Simulation summary

Calculations on Ag2HgSnSSe3 [Cm] with PBEsol yield a cell parameter a of 8.330 Å, a cell length b of 8.446 Å, a unit-cell edge length c of 7.294 Å, a ρ of 6.319 g/cm^3, a mean nearest-neighbour distance of 2.518 Å and a lattice angle β of the conventional cell of 124.6 °. With r²SCAN, we obtain for ZnGa4P4S [R3m] (ε_biax = +1.5% in the (11-20) plane) a cell parameter a of 3.884 Å, a unit-cell edge length c of 47.89 Å, a ρ of 4.029 g/cm^3, a mean nearest-neighbour distance of 2.352 Å, a smallest first-neighbour distance of sulfur of 2.337 Å and a maximum distance from S to its first-shell neighbors of 2.420 Å. In experiments on ZnO (P63mc), a = 3.249 Å and the density is 5.61 g/cm³ (theoretical density). Calculations on zincite (zinc monoxide) with HSE06 yield a cell parameter a of 3.250 Å, a unit-cell edge length c of 5.222 Å, a ρ of 5.658 g/cm^3, a mean nearest-neighbour distance of 1.977 Å, a smallest first-neighbour distance of zinc of 1.977 Å and a maximum distance from Zn to its first-shell neighbors of 1.987 Å. Calculations on GaAl2N3 [P3m1] (at 4.5 GPa) with r²SCAN yield a cell parameter a of 3.099 Å, a unit-cell edge length c of 7.594 Å, a ρ of 4.356 g/cm^3, a mean nearest-neighbour distance of 1.884 Å, a smallest first-neighbour distance of gallium of 1.917 Å and a maximum distance from Ga to its first-shell neighbors of 1.946 Å. Calculations on LaCoNiAs2 [I-4m2] with PBEsol yield a cell parameter a of 4.060 Å, a unit-cell edge length c of 10.10 Å, a ρ of 8.106 g/cm^3, a mean nearest-neighbour distance of 2.503 Å, a smallest first-neighbour distance of lanthanum of 3.184 Å and a maximum distance from La to its first-shell neighbors of 3.240 Å. Calculations on Rb2HfBr4I2 [C2/m] (under uniaxial strain of +1.2% in the [010] direction) with r²SCAN yield a cell parameter a of 13.69 Å, a cell length b of 7.809 Å, a unit-cell edge length c of 7.814 Å, a ρ of 4.435 g/cm^3, a mean nearest-neighbour distance of 2.898 Å and a smallest first-neighbour distance of iodine of 2.870 Å. With r²SCAN, we obtain for CaAlF6 [Fm-3m] (under uniaxial strain of +1.5% in the [111] direction) a cell parameter a of 8.076 Å, a ρ of 2.284 g/cm^3, a mean nearest-neighbour distance of 1.849 Å, a smallest first-neighbour distance of calcium of 2.246 Å, a maximum distance from Ca to its first-shell neighbors of 2.246 Å and a mean transverse normal strain of -0.676 %. Calculations on Ta2PdSi2 [Immm] with r²SCAN yield a cell parameter a of 3.772 Å, a cell length b of 5.196 Å, a unit-cell edge length c of 7.652 Å, a ρ of 11.61 g/cm^3, a mean nearest-neighbour distance of 2.478 Å and a mean bond length at the Ta site for 15-fold coordination of 2.961 Å. As measured, BaBiO3 (monoclinic distorted perovskite, C2/m) has a = 6.182, b = 6.136, c = 8.663 Å (ceramic, 300 K, X-ray powder diffraction, on the paper's own axes). As measured, unstrained BaBiO3 (orthorhombic) has a density of 7.88 g/cm³. With r²SCAN, we obtain for monoclinic BaBiO3 [C2/m] (-2% biaxial strain in the (001) plane) a cell parameter a of 10.43 Å, a cell length b of 6.028 Å, a unit-cell edge length c of 6.244 Å, a ρ of 8.071 g/cm^3, a mean nearest-neighbour distance of 2.251 Å and a smallest first-neighbour distance of oxygen of 2.112 Å. Calculations on TaMo8 [I4/mmm] (under 4.5 GPa pressure) with r²SCAN yield a cell parameter a of 9.446 Å, a unit-cell edge length c of 3.149 Å, a ρ of 11.21 g/cm^3, a mean nearest-neighbour distance of 2.704 Å, a smallest first-neighbour distance of tantalum of 2.751 Å and a maximum distance from Ta to its first-shell neighbors of 2.751 Å. With r²SCAN, we obtain for Mo4Ir3Pt [Cmm2] a cell parameter a of 5.501 Å, a cell length b of 8.880 Å, a unit-cell edge length c of 4.851 Å, a ρ of 16.19 g/cm^3 and a mean nearest-neighbour distance of 2.707 Å. With r²SCAN+rVV10, we obtain for Ge2SSe2Te [P3m1] a cell parameter a of 3.574 Å, a unit-cell edge length c of 12.62 Å, a ρ of 5.506 g/cm^3 and a mean nearest-neighbour distance of 2.566 Å. With PBEsol, we obtain for InMnVF6 [P312] a cell parameter a of 5.469 Å, a ρ of 3.750 g/cm^3 and a mean nearest-neighbour distance of 2.051 Å. With HSE06+D3, we obtain for hydrogen [P63/mmc] (under 4 GPa pressure) (remark: doubtful: two programs disagree under rVV10) a cell parameter a of 2.669 Å, a unit-cell edge length c of 4.229 Å and a dilatation ΔV/V of -39.02 %. With PBEsol, we obtain for Pb2Sn2S3Se [R3m] a cell parameter a of 4.150 Å, a unit-cell edge length c of 40.62 Å, a ρ of 6.799 g/cm^3 and a mean nearest-neighbour distance of 2.907 Å. With r²SCAN, we obtain for V5Pd [Cmmm] (-2.25% uniaxial strain along [001]) a cell parameter a of 4.406 Å, a cell length b of 12.37 Å, a unit-cell edge length c of 2.933 Å, a ρ of 7.503 g/cm^3, a mean nearest-neighbour distance of 2.490 Å and a smallest first-neighbour distance of vanadium of 2.449 Å. With r²SCAN+D3(BJ), we obtain for Hf2Se3Te [Cm] (under 8 GPa pressure) a cell parameter a of 13.39 Å, a cell length b of 3.657 Å, a unit-cell edge length c of 6.342 Å, a ρ of 8.755 g/cm^3, a mean nearest-neighbour distance of 2.646 Å and a smallest first-neighbour distance of selenium of 2.601 Å. Calculations on NaYRuH6 [F-43m] with r²SCAN yield a cell parameter a of 6.994 Å, a ρ of 4.253 g/cm^3, a mean nearest-neighbour distance of 1.869 Å, a smallest first-neighbour distance of sodium of 2.473 Å and a maximum distance from Na to its first-shell neighbors of 2.473 Å. Calculations on K3TaSeTe3 [R3m] with r²SCAN yield a cell parameter a of 12.21 Å, a unit-cell edge length c of 7.080 Å, a ρ of 4.142 g/cm^3 and a mean nearest-neighbour distance of 2.805 Å. With r²SCAN, we obtain for ScHf4N4 [I4/m] a cell parameter a of 7.185 Å, a unit-cell edge length c of 4.496 Å, a ρ of 11.66 g/cm^3 and a mean nearest-neighbour distance of 2.185 Å. Experiment gives Ti3Sb (Pm-3n) a = 5.217 Å (A15). Calculations on Ti3Sb [Pm-3n] with r²SCAN yield a cell parameter a of 5.201 Å, a ρ of 6.263 g/cm^3 and a mean nearest-neighbour distance of 2.677 Å. Calculations on SiC2N4 [Pn-3m] with r²SCAN yield a cell parameter a of 6.641 Å, a ρ of 1.226 g/cm^3, a mean nearest-neighbour distance of 1.268 Å, a smallest first-neighbour distance of nitrogen of 1.200 Å and a maximum distance from N to its first-shell neighbors of 1.200 Å. Calculations on Cs4Cu3Ag [Pmm2] with r²SCAN yield a cell parameter a of 4.730 Å, a cell length b of 5.430 Å, a unit-cell edge length c of 12.43 Å, a ρ of 4.317 g/cm^3, a mean nearest-neighbour distance of 2.987 Å and a smallest first-neighbour distance of cesium of 3.414 Å. When ScCuSe2 (trigonal, P-3) is measured, the density is 5.39 g/cm³ (X-ray). With HSE06, we obtain for ScCuSe2 [C2/m] a cell parameter a of 14.46 Å, a cell length b of 3.905 Å, a unit-cell edge length c of 6.730 Å, a ρ of 5.252 g/cm^3, a mean nearest-neighbour distance of 2.502 Å and a lattice angle β of the conventional cell of 117.5 °. As measured, CoB (Pnma) has a = 5.25, b = 3.042, c = 3.956 Å (powder X-ray diffraction, on the paper's own axes) and a density of 7.32 g/cm³ (orthorhombic). Calculations on cobalt monoboride [Pnma] with r²SCAN yield a cell parameter a of 5.113 Å, a cell length b of 3.045 Å, a unit-cell edge length c of 3.882 Å, a ρ of 7.666 g/cm^3, a mean nearest-neighbour distance of 1.950 Å and a smallest first-neighbour distance of boron of 1.836 Å. With HSE06, we obtain for RhGaS [Pmn21] (under uniaxial strain of -2% in the [010] direction) a cell parameter a of 2.928 Å, a cell length b of 5.287 Å, a unit-cell edge length c of 6.190 Å, a ρ of 7.093 g/cm^3, a mean nearest-neighbour distance of 2.315 Å and a smallest first-neighbour distance of sulfur of 2.263 Å. With r²SCAN, we obtain for LaYV2O8 [I-4m2] (under 6 GPa pressure) a cell parameter a of 7.178 Å, a unit-cell edge length c of 6.356 Å, a ρ of 4.642 g/cm^3, a mean nearest-neighbour distance of 1.805 Å, a smallest first-neighbour distance of lanthanum of 2.362 Å and a maximum distance from La to its first-shell neighbors of 2.521 Å. When unstrained RhSn2 (CoGe2 type) is measured, the density is 9.39 g/cm³ (low-temperature form). When unstrained RhSn2 (CuAl2 type (C16), I4/mcm) is measured, a = 6.398, c = 5.643 Å (high-temperature modification, X-ray diffraction). With r²SCAN, we obtain for RhSn2 [I4/mcm] (ε_biax = +2% in the (001) plane) a cell parameter a of 6.563 Å, a unit-cell edge length c of 5.635 Å, a ρ of 9.313 g/cm^3, a mean nearest-neighbour distance of 2.828 Å, a smallest first-neighbour distance of rhodium of 2.817 Å and a maximum distance from Rh to its first-shell neighbors of 2.833 Å. Calculations on HgZn5S4Te2 [R3] with HSE06 yield a cell parameter a of 7.025 Å, a unit-cell edge length c of 20.00 Å, a ρ of 5.310 g/cm^3, a mean nearest-neighbour distance of 2.417 Å, a smallest first-neighbour distance of zinc of 2.332 Å and a maximum distance from Zn to its first-shell neighbors of 2.665 Å. With rVV10, we obtain for selenium(IV) fluoride [P21] (remark: doubtful) a cell parameter a of 5.294 Å and a unit-cell edge length c of 5.612 Å. Calculations on PtAu [P63/mmc] with r²SCAN yield a cell parameter a of 2.810 Å, a unit-cell edge length c of 9.559 Å, a ρ of 19.92 g/cm^3 and a mean nearest-neighbour distance of 2.810 Å. Calculations on NaAlS2 [P-3m1] with r²SCAN yield a cell parameter a of 3.537 Å, a unit-cell edge length c of 6.589 Å, a ρ of 2.654 g/cm^3 and a mean nearest-neighbour distance of 2.535 Å.